| compound | space group | method | volume per atom [Å³/atom] | measured |
|---|---|---|---|---|
| orthorhombic MgCu2SiS4 | Pmn2_1 | HSE06 | 19.0 | volume 18.83 Å³/atom (293 K, diffraction) |
| tetragonal TiPb18SiO22 | I4 | HSE06+D3 | 17.6 | - |